Simulation summary

[r2SCAN meta-GGA] Ga₃Ni₆VTa₂ (I4/mmm): atomic volume = 12.6 Å3/atom
[r2SCAN meta-GGA] MnLi₂Ge (I4/mmm): atomic volume = 14.9 Å3/atom
[r2SCAN meta-GGA] TmNaGe (Pnma): atomic volume = 25.5 Å3/atom
[r2SCAN+U] Ge₃MoO₆ (P1̄): atomic volume = 15.2 Å3/atom
[r2SCAN+rVV10] Sr2ZnSiS5 (P21/c): atomic volume = 23.5 Å3/atom
[r2SCAN+rVV10] VCdCaO₃Te (P2₁): atomic volume = 20.1 Å3/atom
[r2SCAN meta-GGA] CaRh2O4 (Pnma): atomic volume = 10.9 Å3/atom; vs measured: volume = 10.48 Å³/atom (diffraction)
[r2SCAN meta-GGA] GaCoMn₂ (Cmcm): atomic volume = 13.1 Å3/atom